Simulation summary

When SnGeO4 (space group Cmmm) is calculated with GGA-PBEsol, the average volume per atom is 10.8 Å³ per atom. We ran PET-MAD-S 1.6+D3(BJ) (machine-learned potential) on AlBNP (space group P-6m2) and found that its average volume per atom is 15.9 Å³ per atom. We ran PET-OMat-S (machine-learned potential) on CuTlSe2 (space group I-42d) and found that its average volume per atom is 26.6 Å³ per atom. When it is measured, the volume is 24.81 Å³/atom (diffraction). We ran r²SCAN on Cu2ZnTiS4 (space group I-42m) and found that its average volume per atom is 18.8 Å³ per atom. When GeSiO4 (space group C2221) (biaxial ε_∥ = -0.5%, (010) plane) is calculated with GGA-PBEsol, the average volume per atom is 14.5 Å³ per atom. We ran DFT-LDA on IrAl2 (space group P4/mmm) and found that its average volume per atom is 16.5 Å³ per atom. When Hf2ZrCN2 (space group P-3m1) is calculated with PET-OMat-S (machine-learned potential), the average volume per atom is 12.1 Å³ per atom. We ran r2SCAN+rVV10 on BaMnSb2 (space group I4/mmm) and found that its average volume per atom is 30.5 Å³ per atom. Experimentally, it has a volume of 31.22 Å³/atom (diffraction).